Simulation summary

crystal, symmetry, system, functional, remark, result, measured
AgAu₂Co, C2/m, "+1.6% [100] uniaxial strain, lateral dimensions fixed", PET-OMat-S (machine-learned potential), -, strain energy E_s 2.055 meV per atom; tension-positive uniaxial stress 2.427 GPa, -
α-cristobalite GeO2, P41212, -, SevenNet-l3i5 (machine-learned potential), -, K_0 19 GPa, "GeO2 (rutile, P42/mnm): bulk modulus 265 GPa"
MnSr₂TeO₆, C2/m, -, GGA-PBE, -, theoretical band gap 0.00 eV, -
Zn₃Cd₃S₅Te, P3m1, -, GGA-PBE, doubtful: the gap is so narrow that the bands may be inverted, hole effective mass m_h* harmonically averaged over directions 0.236 m_0, -
strontium aluminum tantalate (Sr₂AlTaO₆), C2/m, -, GGA-PBEsol, -, formation enthalpy -3.20 eV per atom, -
Heusler InAg₂Li, -, -, GGA-PBE, -, volume 18.4 A^3/atom, volume 17.72 Å³/atom (diffraction)
WC-type niobium nitride, -, uniaxial strain ε = +1% along [0001], r²SCAN, -, lowest zone-center optical phonon frequency (negative if imaginary) 513.4 cm-1, -
SiGe, P3̄m1, -2.4% (0001) biaxial strain, GGA-PBEsol, without LO-TO splitting, highest optical phonon frequency at Γ 492 cm-1, "Si0.5Ge0.5 (diamond-type random alloy, Fd-3m): highest zone-centre phonon 490 cm⁻¹ (film, 300 K, Raman scattering)"
GaTi₆Sb, P6̄m2, P = 2.5 GPa, r²SCAN, -, cell parameter a 5.746 Å; c 4.661 Å; ρ 5.965 g/cm^3; average nearest-neighbor distance ⟨d_NN⟩ 2.853 Å; minimum distance from Sb to its nearest neighbors 2.865 Å; distance from Sb to its farthest first-shell neighbor 2.873 Å, -
TiHfPb₂O₆, Pmm2, +2.4% (001) biaxial strain, PET-MAD-S 1.6+D3(BJ) (machine-learned potential), -, strain energy E_s 11.98 meV per atom; ⟨σ_∥⟩ (tension positive) 5.908 GPa, -
SRO (SrRuO₃), I4/mcm, -, GGA-PBE, -, D(E) averaged from about 0.2 eV below to about 0.2 eV above E_F 0.451 states/eV per atom; DOS spin polarization near E_F -32.29 %, -
WTeSe, -, sheet, GGA-PBEsol, -, theoretical band gap 1.42 eV, -
Ga₄PSb₃, Pmm2, -, LDA, -, volume 25.6 A^3/atom, -
ZnPtTaZr, P4mm, -, GGA-PBE, -, D(E) averaged from about 0.2 eV below to about 0.2 eV above E_F 0.954 states/eV per atom; average band velocity magnitude at E_F 3.652 10⁵ m/s, -
HgZnI₄, P4̄m2, -, LDA (VWN), -, theoretical band gap 1.34 eV, -
Ge₂BiGaTe₅, P3m1, -, rev-vdW-DF2, -, volume 29.0 A^3/atom, -
AlIn₂N₃, P3̄m1, P = 8 GPa, GLLB-SC, -, average electron effective mass 0.17 m_0, -
MoWSe₄, Pmma, +0.5% (001) biaxial strain, PBE+D3(BJ), -, distance from Mo to its farthest first-shell neighbor 2.531 Å; strain along the (001) plane normal -0.132 %, -
4H-silicon carbide, P6₃mc, "+3% [0001] uniaxial strain, lateral dimensions fixed", GGA-PBE, -, theoretical E_g (direct) 3.228 eV, "unstrained SiC (cubic, F-43m): smallest direct gap 6.0 eV (300 K)"
CoVSi, F4̄3m, -, GGA-PBE, -, theoretical band gap 0.56 eV, -
As₃Se₂S, P3̄m1, -, GGA-PBEsol, -, D(E) averaged from about 0.2 eV below to about 0.2 eV above E_F 0.544 states/eV per atom, -
LuSeF, R-3m, -, GGA-PBEsol, -, theoretical band gap 1.49 eV, -
AlGa₄InAs₆, Cm, -, GGA-PBEsol, -, hole effective mass m_h* harmonically averaged over directions 0.084 m_0, -
ScInO₃, P3m1, same cell size and shape as LuScO₃, GGA-PBEsol, -, average electron effective mass 0.34 m_0, -